{"compound": "Ni2PtMn3Sb3", "space_group": "No. 156", "system": "-3% (0001) biaxial strain", "method": "PBE", "calculated E_g [eV]": 0.00}
{"compound": "Mg3SeTe2", "space_group": "No. 156", "system": "+0.5% (0001) biaxial strain", "method": "GW (G₀W₀@PBE)", "calculated E_g [eV]": 3.10}
{"compound": "CaMgO2", "space_group": "No. 31", "method": "PBEsol", "calculated E_g [eV]": 2.99}
{"compound": "L12 Pt3Ag", "space_group": "Pm-3m", "method": "WC", "calculated E_g [eV]": 0.00}
{"compound": "rock-salt CdS", "space_group": "Fm-3m", "method": "HSE03", "calculated E_g [eV]": 1.06, "measured": "CdS (phase not stated): band gap 2.4 eV (direct, bulk)"}
{"compound": "CrMoN2", "space_group": "P-3m1", "system": "-1% biaxial strain in the (0001) plane", "method": "PW91", "calculated E_g [eV]": 0.00}
{"compound": "TaVCSn", "space_group": "No. 25", "system": "at a pressure of 10 GPa", "method": "PBEsol", "calculated E_g [eV]": 0.00}
{"compound": "Co2YSi2", "space_group": "No. 139", "system": "in the LaCo2Si2 lattice", "method": "PBE", "calculated E_g [eV]": 0.00}
{"compound": "Cd4S2SeTe", "space_group": "No. 156", "system": "shear strain of +1.2% between the [0001] and [1-100] directions", "method": "r2SCAN+rVV10", "calculated E_g [eV]": 0.32}
{"compound": "tungsten disulphide (WS2)", "system": "2D sheet, uniaxially strained in-plane by +2%, normal to a shortest lattice vector, remaining dimensions unchanged", "method": "PBEsol", "calculated E_g [eV]": 1.81}
{"compound": "SnIn2CuO6", "space_group": "No. 187", "system": "in the CdIn2SnO6 lattice", "method": "r2SCAN", "calculated E_g [eV]": 0.00}
{"compound": "Al2GaIn2Sb5", "space_group": "No. 8", "system": "-1.5% (001) biaxial strain", "method": "HSE06@PBE", "calculated E_g [eV]": 0.98}
{"compound": "Ni2GeSi", "space_group": "No. 26", "method": "optB86b-vdW", "calculated E_g [eV]": 0.00}
{"compound": "WMoS2Se2", "space_group": "P3m1", "system": "+1% biaxial strain in the (0001) plane", "method": "LDA", "calculated E_g [eV]": 0.54, "measured": "WMoS2Se2 (alloy, P63/mmc): optical gap 1.74 eV (nanostructure, UV-Vis absorbance)"}
{"compound": "Ba2InNbO6", "space_group": "P4/mmm", "method": "PBE", "remark": "doubtful", "calculated E_g [eV]": 0.25}
{"compound": "Ti5HfC3N3", "space_group": "No. 6", "system": "shear strain of +4.5% between the [001] and [010] directions", "method": "WC", "calculated E_g [eV]": 0.00}